Simulation summary

Task: estimate the HSE06 result for MgSc3O (magnesium scandium oxide) (space group Pm-3m).
Answer: calculated band gap 0.00 eV

Q: What does HISS give for Cu2NiO2 (copper nickel oxide) (space group R-3m) (remark: doubtful: it relaxed to a cell whose proportions differ from the given one's by over 8%)?
A: The calculated band gap is 0.00 eV.

Q: What does HSE06 give for Sr2CdO3 (strontium cadmium oxide) (space group P-3m1)?
A: The calculated band gap is 3.64 eV.

Task: estimate the RS-DDH result for cristobalite-type boron arsenate (biaxially strained by -2.4% in the (110) plane).
Answer: calculated band gap 8.20 eV

In experiments on MoSe2 (R3m), the optical gap is 1.54 eV (nanostructure, 1 layer, photoluminescence).
Q: What does r2SCAN+D3(BJ) give for 3R-molybdenum(IV) selenide (-1% uniaxial strain parallel to [11-20])?
A: The calculated band gap is 1.00 eV.

Task: estimate the HSE06 result for NbTi2Ru intermetallic (space group P4/mmm).
Answer: calculated band gap 0.00 eV

Experiment gives Si0.5Ge0.5 (alloy, amorphous) an optical gap of 1.45 eV (film, hydrogenated a-Si,Ge:H, about 50 at.% Ge, glow discharge, Tauc plot).
Task: estimate the HSE06 result for ordered Si0.5Ge0.5 (space group R-3m) (biaxially strained by +1% in the (11-20) plane).
Answer: calculated band gap 0.83 eV

Q: What does HSE06 give for Ga3Bi3Te4Se2 (space group P-1)?
A: The calculated band gap is 0.31 eV.

In experiments on unstrained CdSe (P63mc), the band gap is 1.74 eV (300 K).
Task: estimate the mBJ result for wurtzite cadmium(II) selenide (biaxially strained by -0.5% in the (10-10) plane).
Answer: calculated band gap 1.97 eV

Q: What does rVV10 give for 4Hb-tantalum disulphide ((11-20) biaxial strain, ε_∥ = -2.25%, ε_⊥ = 0)?
A: The calculated band gap is 0.00 eV.

Task: estimate the HSE06 result for SrYIn4 intermetallic (space group I-4m2).
Answer: calculated band gap 0.00 eV

When unstrained BeSe (F-43m) is measured, the band gap is 4.0 eV.
Task: estimate the rev-vdW-DF2 result for beryllium selenide (space group P-3m1) (keeping the BeS lattice).
Answer: calculated band gap 2.42 eV

Q: What does HSE06 give for HfNi5 intermetallic (space group Cmmm)?
A: The calculated band gap is 0.00 eV.

Experiment gives MgF2 (P42/mnm) a band gap of 12.2 eV.
Task: estimate the GW (G₀W₀@r2SCAN) result for rutile magnesium difluoride (relaxed from the Pnnm structure).
Answer: calculated band gap 11.91 eV

Q: What does GW (G₀W₀@HSE06) give for SrPbF6 (space group R-3)?
A: The calculated band gap is 6.73 eV.

Task: estimate the HISS result for LaTi2Si2N (space group I4/mmm) (keeping the LaRu2Si2N lattice).
Answer: calculated band gap 0.00 eV

Q: What does DD-PBE0 give for In2GaSe3 (space group C2/m)?
A: The calculated band gap is 1.62 eV.

Task: estimate the GW (G₀W₀@HSE06) result for SrSn4Se2S3 (space group Immm).
Answer: calculated band gap 0.45 eV

Q: What does HSE06 give for ScTi2Zn6 intermetallic (space group P6/mmm) (keeping the ScZr2Zn6 lattice)?
A: The calculated band gap is 0.00 eV.

Task: estimate the r²SCAN result for CuCd2Zn3O6 (copper cadmium zinc oxide) (space group R3).
Answer: calculated band gap 0.00 eV

Q: What does HSE06 give for ordered Mg2Ta0.5Nb0.5N3 (space group Cm) (pressure: 5 GPa)?
A: The calculated band gap is 2.77 eV.

Task: estimate the SCAN+rVV10 result for Li2CuAsS4 (space group I-42m).
Answer: calculated band gap 1.09 eV

Task: estimate the HSE12s result for ZrNi2Si2 (space group I4/mmm).
Answer: calculated band gap 0.00 eV

Q: What does HSE06 give for Mo3RhAl4 intermetallic (space group Cmmm)?
A: The calculated band gap is 0.00 eV.